First-principles data

Formula  Symmetry  System  Method  Remark  Result  expt.
TaCuGe2  P4/nmm  -  PBEsol  without LO-TO splitting  highest Γ-point phonon frequency 244 cm^-1  -
Sc3PtGa2Al3  P-62m  -  N12  -  D(E) averaged from about 0.2 eV below to about 0.2 eV above EF 0.271 states/eV per atom  -
B20 nickel monosilicide  -  uniaxially strained by +2.4% along [001]  HSE06  without LO-TO splitting  highest Γ-point phonon frequency 392 cm^-1  NiSi (Pnma): highest zone-centre phonon = 398 cm⁻¹ (film, Raman scattering at room temperature)
alpha-AuO2F6  -  under 1 GPa  vdW-DF-C09  -  cell volume per atom 11.6 A^3/atom  AuO2F6 (P-1) at ambient pressure: volume = 13.27 Å³/atom (diffraction)
Mg6NiPtPd4  I4/mmm  uniaxially strained by +0.8% along [001]  HSE06  -  theoretical band gap 0.00 eV  -
BaSrCl4  P4/mmm  (1+1) SL  PBEsol  -  formation energy -2.59 eV atom⁻¹  -
TaMnPt2  Fmmm  -  PBEsol  -  cell volume per atom 14.7 A^3/atom  -
Mg2GeZnO4  Pmm2  lattice fixed to that of Mg2SnZnO4  r²SCAN+rVV10  -  lowest optical phonon frequency at Γ (imaginary shown as negative) -282.2 cm^-1  -
Ta2CO  P3m1  on the lattice of Ta2CN  r2SCAN  -  room-temperature resistivity 46.2 μΩ cm  -
V2AuCu  P4/mmm  -  MACE-MPA-0 (machine-learned potential)  -  C44 104.5 GPa; Poisson's ratio (Hill) 0.317; polycrystalline longitudinal sound velocity 4.812 km/s; transverse acoustic velocity vT in polycrystalline form 2.493 km/s; θD^el 342.8 K  -
NaMgHgSb  F-43m  -  PBEsol  -  Poisson's ratio (Hill) 0.242; polycrystalline longitudinal sound velocity 3.362 km/s; transverse acoustic velocity vT in polycrystalline form 1.960 km/s; θD^el 226.4 K  -
Ba2Sc2O5  C2/m  -  r2SCAN  -  lowest optical phonon frequency at Γ (imaginary shown as negative) 83.36 cm^-1; ⟨ε∞⟩ 3.858; direction-averaged n(0) 1.964  -
PdNi2Ga  P4/mmm  -  r2SCAN  doubtful: the result may have an error that comes from the set-up or the analysis  mean distance between the Ni site and its first-shell neighbors 2.637 Å  -
Cd5ZnS4Te2  P3m1  -  r2SCAN  -  theoretical band gap 0.25 eV  -
Ni7Ge  Fm-3m  +1.2% biaxial strain in the (001) plane  PBEsol+DMFT  -  largest long-lived d-shell local moment in the paramagnetic state 0.290 μ_B; max. instantaneous d moment 1.046 μ_B; quasiparticle mass enhancement 1.981  -
Mg2SnSiAs4  I-4  on the lattice of Cd2SnSiAs4  HISS  -  theoretical band gap 2.21 eV  -